compound, symmetry, system, method, result, lab value
S4VZn2, "I-4, no. 82", -, r²SCAN, "near-Fermi-level density of states (DOS, window half-width ≈ 0.4 eV) 0.242 states/eV per atom; degree of spin polarisation around EF 99.96 %; largest atomic spin magnetic moment 1.099 μ_B", -
GeLa2Ni2SiSn2, "Amm2, no. 38", 1 + 1 superlattice, HSE, "near-Fermi-level density of states (DOS, window half-width ≈ 0.4 eV) 0.306 states/eV per atom", -
Ge2Mo2NbZr, "Pmn21, no. 31", -, LDA, "near-Fermi-level density of states (DOS, window half-width ≈ 0.4 eV) 0.644 states/eV per atom", -
AuNi8Sc2Zn, "P-4m2, no. 115", 1 + 1 superlattice, mBEEF, "near-Fermi-level density of states (DOS, window half-width ≈ 0.4 eV) 0.744 states/eV per atom", -
CdHgS2, P4/nmm, 4 + 4 superlattice, MS-B86bl, "near-Fermi-level density of states (DOS, window half-width ≈ 0.4 eV) 0.302 states/eV per atom", -
B19 AuTi, -, -, AM05, "near-Fermi-level density of states (DOS, window half-width ≈ 0.4 eV) 1.124 states/eV per atom; degree of spin polarisation around EF 4.65 %; largest atomic spin magnetic moment 0.313 μ_B", "ordered moment = 0.15 μB (for Ti, at 2 K, by neutron diffraction, on a polycrystal)"
Cu2HfP2SiSnZr, "Pmm2, no. 25", 1 + 1 superlattice, MS1, "near-Fermi-level density of states (DOS, window half-width ≈ 0.4 eV) 0.168 states/eV per atom", -
CoMo2Rh, "Pmmn, no. 59", -, WC, "near-Fermi-level density of states (DOS, window half-width ≈ 0.4 eV) 0.952 states/eV per atom", -